Compound; Symmetry; Case; lab value; Theory; Remark; Result
MgThBr6; C2/m; -; -; DD-RSH-CAM; -; theoretical direct band gap 5.892 eV
LaLuO3; Pnma, no. 62; +2% uniaxial strain along [100], other dimensions held; LaLuO3 (Pnma): optical gap 5.6 eV (at an unstated temperature, on a single crystal); rev-vdW-DF2; -; theoretical direct band gap 4.498 eV
HgZn4SeTe4; Cm; +1.5% biaxial strain in the (001) plane; -; HSE06; -; "theoretical direct band gap 1.333 eV; E(ε) − E(0) 2.661 meV per atom; mean biaxial stress (tension positive) 0.970 GPa"
half-Heusler ZrPtSn; -; +3% uniaxial strain along [001]; -; DSH; -; theoretical direct band gap 1.670 eV
CdBe3Te4; Pmm2, no. 25; -; -; GW (G0W0@HSE06); -; theoretical direct band gap 2.845 eV
BeZnSeTe; Pmm2; +1.2% uniaxial strain along [001]; -; DD-r2SCANH; -; theoretical direct band gap 2.608 eV
MgPbSn2Te4; P2/m, no. 10; +4.5% biaxial strain in the (001) plane, other dimensions held; -; HSE06; -; "theoretical direct band gap 0.868 eV; E(ε) − E(0) 36.12 meV per atom; mean biaxial stress (tension positive) 3.736 GPa"
wurtzite CdS; P63mc, no. 186; -0.5% uniaxial strain along [1-100]; unstrained CdS (greenockite, P63mc): band gap 2.4 eV; HSE06; -; theoretical direct band gap 1.970 eV
In4C2SSe; I-4, no. 82; -; -; PBE0; -; theoretical direct band gap 1.869 eV
cristobalite-type AlPO4; I-4, no. 82; -1% biaxial strain in the (001) plane; -; PBEsol; -; theoretical direct band gap 5.800 eV
MgSc2SiN4; I-42m, no. 121; -; -; HSE06; -; theoretical direct band gap 4.122 eV
Ag3Tl2BiO6; C2/m, no. 12; +1.6% biaxial strain in the (100) plane, other dimensions held; -; HSE06; -; "theoretical direct band gap 2.383 eV; E(ε) − E(0) 6.577 meV per atom; mean biaxial stress (tension positive) 3.735 GPa"
Rh2O3(II)-type Ga2O3; -; -1% uniaxial strain along [001]; unstrained Ga2O3 (β, monoclinic, C2/m): smallest direct gap 4.76 eV; HSE06; -; "theoretical direct band gap 4.526 eV; E(ε) − E(0) 0.888 meV per atom; axial stress under uniaxial loading (tensile positive) -3.066 GPa"
Lu4Se3S3; Pmc21; -; -; HSE06; -; theoretical direct band gap 1.568 eV
CdB2SiO6; R-3, no. 148; on the lattice of CdB2GeO6; -; HSE06; -; theoretical direct band gap 5.808 eV
K2TaNbO6; Imm2, no. 44; -2% biaxial strain in the (010) plane; -; rev-vdW-DF2; doubtful: the cell's symmetry or starting geometry may have kept it from a lower structure; theoretical direct band gap 1.883 eV